DFT results

SG4 predicts that tetragonal Y4SiSe3 [I4/mmm] has a DOS near E_F (about ±0.2 eV) of 0.351 states/eV per atom.
r2SCAN gives the (001) surface of tetragonal Pd4BaGe4 [I4/m] (d_slab = 4.8 Å) a DOS near E_F (about ±0.2 eV) of 0.160 states/eV per atom.
In experiments on TbB2 (P6/mmm), the ordered moment is 8.3 μB (for Tb, 5 K, neutron powder diffraction). PBEsol gives AlB2-type TbB2 a DOS near E_F (about ±0.2 eV) of 1.429 states/eV per atom, a mean Fermi speed of 1.423 10⁵ m/s, a spin polarization ratio near the Fermi energy of -77.14 % and a highest spin moment of any atom of 6.107 Bohr magnetons.
SCAN+rVV10 gives tetragonal Ta4HfC5 [I4/m] a DOS near E_F (about ±0.2 eV) of 0.277 states/eV per atom.